Compound & Space group & observed & Functional & Remark & Result \\
\hline
LiZn2InS4 & I-4 & - & hybrid DFT (HSE06) & - & calculated E$_{g}$ (direct) 3.10 eV; bandgap calculated with spin–orbit coupling (SOC) 3.07 eV \\
orthorhombic As1 Mg3 N1 & No. 62 & - & hybrid DFT (HSE06) & - & calculated E$_{g}$ (direct) 2.28 eV; bandgap calculated with spin–orbit coupling (SOC) 2.21 eV \\
monoclinic Ge2 Li4 Mg1 Se6 Te1 & No. 9 & - & hybrid DFT (HSE06) & - & calculated E$_{g}$ (direct) 2.87 eV; bandgap calculated with spin–orbit coupling (SOC) 2.61 eV \\
monoclinic Hg2 In8 S13 Se3 Sn1 & No. 8 & - & hybrid DFT (HSE06) & - & calculated E$_{g}$ (direct) 1.11 eV \\
monoclinic Cd3 P8 Zn1 & No. 4 & - & hybrid DFT (HSE06) & - & calculated E$_{g}$ (direct) 2.23 eV \\
rhombohedral Al1 O12 Sc7 & No. 148 & - & hybrid DFT (HSE06) & - & calculated E$_{g}$ (direct) 6.33 eV; crystallographic density D$_{x}$ 3.89 g/cm3 \\
MgP2 & Pna21 & - & hybrid DFT (HSE06) & - & calculated E$_{g}$ (direct) 2.32 eV \\
monoclinic La4 Pd2 Te8 Th1 & No. 4 & - & hybrid DFT (HSE06) & - & calculated E$_{g}$ (direct) 1.47 eV \\
monoclinic Mg1 O6 V2 & No. 12 & - & PBE0 & - & calculated E$_{g}$ (direct) 5.25 eV; crystallographic density D$_{x}$ 3.10 g/cm3; decomposition energy (negative if stable) 22 meV atom⁻¹ \\
orthorhombic As2 Cs3 Lu1 & No. 72 & - & hybrid DFT (HSE06) & - & calculated E$_{g}$ (direct) 1.15 eV; bandgap calculated with spin–orbit coupling (SOC) 1.15 eV \\
rhombohedral Dy1 Rb1 S2 & No. 166 & - & hybrid DFT (HSE06) & 4f levels left out & calculated E$_{g}$ (direct) 3.92 eV; bandgap calculated with spin–orbit coupling (SOC) 3.13 eV \\
trigonal Ba1 La2 O4 & No. 156 & - & hybrid DFT (HSE06) & - & calculated E$_{g}$ (direct) 4.40 eV \\
BiGaSe3 & Ama2 & - & r2SCAN+rVV10 & - & calculated E$_{g}$ (direct) 1.59 eV \\
MgInAsTe & Pmn21 & - & r2SCANh & - & calculated E$_{g}$ (direct) 1.65 eV; bandgap calculated with spin–orbit coupling (SOC) 1.50 eV; crystallographic density D$_{x}$ 4.62 g/cm3; decomposition energy (negative if stable) 49 meV atom⁻¹ \\
rhombohedral Be3 N3 Sc1 & No. 148 & - & hybrid DFT (HSE06) & - & calculated E$_{g}$ (direct) 3.86 eV \\
β′-MoO$_{3}$ & - & MoO3 (orthorhombic alpha-MoO3, Pnma): smallest direct gap = 3.2 eV (nanostructure, diffuse reflectance spectroscopy) & r2SCAN+U+rVV10 & - & calculated E$_{g}$ (direct) 2.20 eV \\